{"compound": "BeO6P2", "space_group": "#15", "method": "r2SCAN+rVV10", "net magnetic moment μ [μ_B/atom]": 0.0}
{"compound": "BeH5LiMg", "space_group": "#2", "method": "DFT-r2SCAN", "mass density [g/cm3]": 1.01, "energy above the convex hull of competing phases [meV/atom]": 9, "E_coh per atom [eV/atom]": 2.61}
{"compound": "Lu2O6Te", "space_group": "#163", "method": "DFT-PBE", "cell volume per atom [Å3/atom]": 13}
{"compound": "Br2OV2", "space_group": "#139", "method": "r2SCAN+U+rVV10", "max. atomic moment [Bohr magnetons]": 2.06, "Js [T]": 0.00, "lowest energy among non-FM spin configurations, referenced to FM [meV per magnetic atom]": -263}
{"compound": "double perovskite La2MgO6Ti", "method": "the RPA on formation and cohesion (on PBEsol's orbitals)", "remark": "from hcp Ti", "RPA energy of formation ΔEf [eV/atom]": -3.47}
{"compound": "FeGaK2O4", "space_group": "#82", "method": "r2SCAN+rVV10", "max. atomic moment [Bohr magnetons]": 3.67, "Js [T]": 0.00, "lowest energy among non-FM spin configurations, referenced to FM [meV per magnetic atom]": -7}
{"compound": "EuO6PbZr2", "space_group": "#44", "method": "DFT-r2SCAN", "mass density [g/cm3]": 7.58, "energy above the convex hull of competing phases [meV/atom]": 47, "E_coh per atom [eV/atom]": 6.47}
{"compound": "CuS2V", "space_group": "#157", "method": "DFT-r2SCAN", "net magnetic moment μ [μ_B/atom]": 0.0}
{"compound": "CsF6NiZn", "space_group": "#74", "method": "r2SCAN+U", "max. atomic moment [Bohr magnetons]": 0.95, "Js [T]": 0.00, "lowest energy among non-FM spin configurations, referenced to FM [meV per magnetic atom]": -34.6}
{"compound": "Pd6SbSn", "space_group": "#225", "method": "DFT-r2SCAN", "ΔEf [eV/atom]": -0.4}
{"compound": "Al2Er3Ni2Si2", "space_group": "#38", "method": "DFT-r2SCAN", "energy above the convex hull of competing phases [meV/atom]": 26, "DOS at the Fermi level [per eV per atom]": 0.32}
{"compound": "CsLuO2", "space_group": "#164", "method": "DFT-HSE06", "calculated minimum direct energy gap [eV]": 4.41, "mass density [g/cm3]": 7.89, "energy above the convex hull of competing phases [meV/atom]": 72, "measured": "CsLuO2 (phase not stated): density = 7.8 g/cm³"}
{"compound": "HfRh2Si", "space_group": "#194", "method": "DFT-PBE", "mass density [g/cm3]": 10.73, "energy above the convex hull of competing phases [meV/atom]": 39, "E_coh per atom [eV/atom]": 6.50, "DOS at the Fermi level [per eV per atom]": 0.54}
{"compound": "As3CuLi2Mg3", "space_group": "#156", "method": "DFT-r2SCAN", "mass density [g/cm3]": 3.66, "energy above the convex hull of competing phases [meV/atom]": 31, "E_coh per atom [eV/atom]": 3.02}
{"compound": "Co3Mn8Ni5", "space_group": "#221", "method": "DFT-r2SCAN", "mass density [g/cm3]": 7.81, "energy above the convex hull of competing phases [meV/atom]": -48, "E_coh per atom [eV/atom]": 4.24, "DOS at the Fermi level [per eV per atom]": 0.13}
{"compound": "Cl5Sb", "space_group": "#194", "method": "rev-vdW-DF2", "ΔEf [eV/atom]": -0.8}
{"compound": "InNiTm", "space_group": "#189", "method": "DFT-r2SCAN", "ΔEf [eV/atom]": -0.6}
{"compound": "F12MnSb2", "space_group": "#2", "method": "r2SCAN+U+rVV10", "mass density [g/cm3]": 4.38, "energy above the convex hull of competing phases [meV/atom]": -62}
{"compound": "CuInP2Se6", "space_group": "#163", "method": "r2SCAN+rVV10", "remark": "the crystal is unstable", "energy to release solid Se [eV per Se atom]": 0.09}
{"compound": "K2V4O9", "space_group": "P-1", "method": "r2SCAN+U", "net magnetic moment μ [μ_B/atom]": 0.0}
{"compound": "UTi2O6", "space_group": "C2/m", "method": "DFT-PBE", "cell volume per atom [Å3/atom]": 13, "measured": "volume = 12.45 Å³/atom (diffraction)"}
{"compound": "Cr23C6-type B6Fe23", "method": "DFT-r2SCAN", "net magnetic moment μ [μ_B/atom]": 2.0}
{"compound": "B5PS4", "space_group": "#156", "method": "DFT-HSE06", "calculated band gap Eg [eV]": 1.9}
{"compound": "CI3La3O2", "space_group": "#2", "method": "DFT-HSE06", "calculated minimum direct energy gap [eV]": 1.68}